Computed values

| crystal | space group | case | theory | remark | result | measured |
|---|---|---|---|---|---|---|
| LaRe2Si2 | Imma | - | r2SCAN | - | bulk modulus 149 GPa | - |
| Mn7ZnN2 | P4/mmm | - | r2SCAN | - | largest atomic moment 3.88 μB; magnetisation 1.11 T; size of the spin polarisation at Fermi level 37 %; lead of parallel spins over the best other order -118 meV per magnetic atom | - |
| intermetallic Tb6Ni2Ga | Immm | - | r2SCAN | - | density 8.57 g/cm³; energy above competing phases 6 meV/atom; states at Fermi level 0.83 per eV per atom | - |
| magnesium germanium phosphide (MgGeP2) | I-42d | - | r²SCAN+rVV10 | - | formation energy -0.39 eV/atom | - |
| intermetallic Ag2CdIn | Pmm2 | - | r2SCAN | - | volume 19.4 Å³/atom | - |
| ferberite (iron tungstate) | - | - | r²SCAN+rVV10 | - | density 7.74 g/cm³; energy above competing phases -21 meV/atom; cohesive energy 6.20 eV/atom | density 7.5 g/cm³ (ferberite, natural mineral) |
| copper phosphide Cu2P7 | C2/m | Si atom occupying a P lattice site | the study of a defect (r²SCAN, against HSE06's band edges) | - | defect's formation energy in mid-gap, under the growth that favours it 0.86 eV | - |
| Sc3IrO6 | R-3 | O vacancy | r²SCAN, against HSE06's band edges | - | O vacancy's donor level below the conduction-band bottom 3.20 eV | - |
| Ga16Al15BAs32 | I-42m | (103) surface | r2SCAN | may be polar | surface energy 1.05 J/m2 | - |
| zirconium(IV) nitride (Zr3N4) | Cmcm | - | r2SCAN | - | volume 12.3 Å³/atom | Zr3N4 (I-43d): volume 10.94 Å³/atom (diffraction) |
| orthorhombic antimony selenide | Pnma | - | DD-r²SCANH with spin-orbit coupling | - | excess of the least direct gap over the band gap by DD-r2SCANH 0.03 eV | - |
| N2PTi4 | Cmcm | - | r2SCAN | - | density 5.03 g/cm³; energy above competing phases 61 meV/atom; cohesive energy 6.13 eV/atom; states at Fermi level 0.60 per eV per atom | - |